Calculations on CdZn3O4 in P-4m2 with PBEsol yield an atomic volume of 13 Å3/atom.
With MACE-MPA-0 (machine-learned potential), we obtain for Li₃NbO₄ (trilithium niobate) in C2/m an atomic volume of 10 Å3/atom. Experimentally, it has a volume of 9.39 Å³/atom (20 K, diffraction).
With BEEF-vdW, we obtain for Al₆SbAsTe₄ in C2/m an atomic volume of 24 Å3/atom.
Calculations on TiPdNiIn in F4̄3m with MACE-MPA-0 (machine-learned potential) yield an atomic volume of 16 Å3/atom.
Calculations on Ta₃Ir₆Cu₂Au in Immm with HSE06 yield an atomic volume of 15 Å3/atom.
Calculations on GeC (germanium carbide) in P6̄m2 with PBEsol yield an atomic volume of 12 Å3/atom.
Calculations on HfZrTiS6 in P3m1 (+1.5% uniaxial strain along [11-20]) with HSE06+D3(BJ) yield an atomic volume of 20 Å3/atom.
Calculations on Se₂I in C2/m with rVV10 yield an atomic volume of 32 Å3/atom.
With PBEsol, we obtain for RbKZn2Sb2 in P-3m1 an atomic volume of 32 Å3/atom.
With CHGNet 0.3.0+D3(BJ) (machine-learned potential), we obtain for 3R-moly disulfide in R3m ((0001) biaxial strain, ε = -0.8%) an atomic volume of 17 Å3/atom. In the lab, unstrained MoS2 (R3m) shows a volume of 17.68 Å³/atom (diffraction).
Calculations on CoNiTe2O2 in P4mm with OFR2 yield an atomic volume of 17 Å3/atom.
With HSE06, we obtain for PbV₂O₆ (lead(II) metavanadate) in C222 an atomic volume of 15 Å3/atom.
With GAM, we obtain for LaPb₂ in I4₁/amd an atomic volume of 37 Å3/atom.
Calculations on Ti₄TaCu₃ in P4/mmm with HSE06 (remark: doubtful: it relaxed to a cell whose proportions differ from the given one's by over 8%) yield an atomic volume of 15 Å3/atom.
Calculations on Mg₄Te₃O in P4̄3m with r²SCAN0 yield an atomic volume of 26 Å3/atom.
With PBEsol, we obtain for LuPdP in Amm2 an atomic volume of 18 Å3/atom.